Calculated properties

GaAl3Sb4 (Amm2) by rev-vdW-DF2 => average volume per atom 30.2 Å^3/atom
PtTl₄ (Im-3m), at 2 GPa by LDA => average volume per atom 25.8 Å^3/atom
Co₂Ag₂AlAs (P3m1), +3% uniaxial strain along [0001] by optB86b-vdW => average volume per atom 15.2 Å^3/atom
MoVN₂ (P4/mmm) by PBE => average volume per atom 9.5 Å^3/atom
RuCoSi₄ (P4/mmm), at 4 GPa by LDA => average volume per atom 13.2 Å^3/atom
La2Ag4ZnGa (R-3m) by PET-MAD-S 1.6 (machine-learned potential) => average volume per atom 21.7 Å^3/atom
MoRu (P4/mmm) by PBEsol => average volume per atom 14.3 Å^3/atom
GaSb (gallium antimonide) by PW91 => average volume per atom 30.0 Å^3/atom
simple cubic antimony by LDA => average volume per atom 28.4 Å^3/atom; vs expt.: volume = 31.55 Å³/atom (diffraction)
Au₃CdSn (P3m1) by PBEsol => average volume per atom 20.7 Å^3/atom
TaSi5Ge6 (P-4m2), at 2 GPa by vdW-DF => average volume per atom 23.3 Å^3/atom
dyscrasite (Ag₃Sb) (Pmm2), +1% biaxial strain in the (001) plane by PBEsol => average volume per atom 19.0 Å^3/atom; vs expt.: unstrained Ag3Sb (Pmm2): volume = 18.93 Å³/atom (diffraction)
Cu3Ti-type Cu₃Sn, +3.6% biaxial strain in the (001) plane by r2SCAN => average volume per atom 14.4 Å^3/atom; vs expt.: unstrained Cu3Sn (Pmmn): volume = 14.05 Å³/atom (diffraction)
Nb₂CuCo (P4/mmm), -3% uniaxial strain along [110] by MACE-MPA-0 (machine-learned potential) => average volume per atom 14.7 Å^3/atom
HfNbCSi (R3m) by r2SCAN => average volume per atom 14.8 Å^3/atom
FeB-type manganese monoboride, at 3 GPa by PBEsol => average volume per atom 8.0 Å^3/atom; vs expt.: MnB (Pnma) at ambient pressure: volume = 8.59 Å³/atom (300 K, diffraction)
Cs₃SbAsBr₉ (P3m1) by PBE+D3(BJ) => average volume per atom 36.0 Å^3/atom
hcp copper (P6₃/mmc) by MACE-MPA-0 (machine-learned potential) => average volume per atom 12.0 Å^3/atom; vs expt.: Cu (Fm-3m): volume = 11.79 Å³/atom (293 K, diffraction)
Ca₂Pb₃Ge₃ (P-4m2) by PBEsol => average volume per atom 24.2 Å^3/atom
spinel cobalt orthosilicate, at 4 GPa by rigid-ion Morse (force field) => average volume per atom 9.5 Å^3/atom; vs expt.: Co2SiO4 (Pnma) at ambient pressure: volume = 10.51 Å³/atom (55 K, diffraction)
CoPt₂Fe (P4/mmm) by PET-OMat-S (machine-learned potential) => average volume per atom 13.7 Å^3/atom
BaNi₂GaSi (I4mm) by PBE => average volume per atom 20.3 Å^3/atom
rock salt calcium selenide (Fm-3m) by revPBE+D3(BJ) => average volume per atom 25.2 Å^3/atom
SnGeSi₂O₈ (Pmmm) by rigid-ion Morse (force field) => average volume per atom 9.5 Å^3/atom